Calculated properties

- AlRe2Mg [P4mm, tetragonal]: PBEsol average volume per atom 15 Å³/atom
- AgCu6O8 [Pmn21]: r²SCAN average volume per atom 11 Å³/atom
- Mo2Ga3Y3O12 [Ia-3d, cubic]: r²SCAN average volume per atom 12 Å³/atom
- AgAsSe2 [C2/c, monoclinic]: r2SCAN+rVV10 average volume per atom 24 Å³/atom [measured: AgAsSe2 (R-3m): volume 22.54 Å³/atom (diffraction)]
- Fe3MnTh4Si4 [P-42m, tetragonal]: r²SCAN average volume per atom 20 Å³/atom
- Ga2IrTa5 [I4/mcm, tetragonal]: r²SCAN average volume per atom 17 Å³/atom
- Bi9VO16 [P-4]: r²SCAN average volume per atom 17 Å³/atom
- MgSn(BO3)2 [R-3]: r2SCAN+rVV10 average volume per atom 9 Å³/atom [measured: volume 9.55 Å³/atom (diffraction)]
- Mg5Ag4Na6Si5O20 [Pc, monoclinic]: r2SCAN+rVV10 average volume per atom 13 Å³/atom
- zirconium(IV) oxide [Pbcn, orthorhombic]: r²SCAN average volume per atom 12 Å³/atom [measured: ZrO2 (P21/c): volume 11.88 Å³/atom (diffraction)]
- gallium(III) arsenate [I41md, tetragonal]: r²SCAN average volume per atom 10 Å³/atom [measured: GaAsO4 (P3121): volume 13.61 Å³/atom (173 K, diffraction)]
- SnW13Ta3Sb [I4mm, tetragonal]: r²SCAN average volume per atom 17 Å³/atom
- ordered In0.5Ga0.5Te [Cm, monoclinic]: r²SCAN average volume per atom 35 Å³/atom
- Ni3CaO7 [R-3, rhombohedral]: r2SCANh average volume per atom 11 Å³/atom
- Hf4Ta2TlB8Bi [C2/c, monoclinic]: r²SCAN average volume per atom 14 Å³/atom
- W4Bi8Te2O29 [P1, triclinic]: r2SCAN+U average volume per atom 14 Å³/atom
- calcium dicarbide-III [C2/m, monoclinic]: r²SCAN average volume per atom 16 Å³/atom [measured: CaC2 (P-1): volume 16.32 Å³/atom (diffraction)]
- SrSiO4H2 [Fdd2, orthorhombic]: r²SCAN average volume per atom 11 Å³/atom
- Tc4Mo18Nb3S47 [Cm, monoclinic]: r2SCAN+rVV10 average volume per atom 18 Å³/atom
- TaCrB2 [Cmcm]: r²SCAN average volume per atom 10 Å³/atom
- AgCa2AsSe [P-6m2, hexagonal]: r²SCAN average volume per atom 25 Å³/atom
- Hg4B6O13 [I-43m, cubic]: r²SCAN average volume per atom 11 Å³/atom
- SrCu3Al2 [Pnma]: r²SCAN average volume per atom 18 Å³/atom
- Ti2Hf2C3As [P63/mmc, hexagonal]: r²SCAN average volume per atom 13 Å³/atom